{"compound": "BaAg2GeS4", "space_group": "I222", "observed": "BaAg2GeS4 (I-42m): volume 23.36 Å³/atom (diffraction)", "method": "HSE06 hybrid DFT", "atomic volume [A^3/atom]": 24.0}
{"compound": "CoSn4", "space_group": "P4/nbm", "system": "(100)-oriented surface, 12.4 Å thick layer", "method": "DFT (PBEsol)", "electron work function [eV]": 4.17}
{"compound": "SnGeSe4", "space_group": "C2/c", "system": "sheet, number of layers: 1", "method": "rVV10", "formation energy per atom [eV/atom]": -0.07}
{"compound": "HfSn2SiO8", "space_group": "Immm", "method": "HSE06 hybrid DFT", "computed VBM–CBM gap [eV]": 3.93}
{"compound": "CaRh2GaGe", "space_group": "P4/nmm", "method": "DFT (PBEsol)", "K0 [GPa]": 126}
{"compound": "BaSiSe3", "space_group": "C2/m", "system": "As_Se (3-fold site), 4.17% As doping", "method": "mBEEF", "total magnetic moment per cell [μB]": 1.001, "highest spin magnetic moment among all atomic sites [μB]": 0.344}
{"compound": "Cs2PtCl2Br2", "space_group": "Pmm2", "system": "Te substituting for Br, 1 in 8", "method": "DFT-LDA", "computed max. energy gap near EF [eV]": 1.097, "computed electronic gap between occupied and empty levels [eV]": 0.029}
{"compound": "BaSrBiAt", "space_group": "R3m", "system": "Na_Sr, sublattice concentration 1/7", "method": "HSE06 hybrid DFT", "computed max. energy gap near EF [eV]": 1.042, "total magnetic moment per cell [μB]": 1, "highest spin magnetic moment among all atomic sites [μB]": 0.100}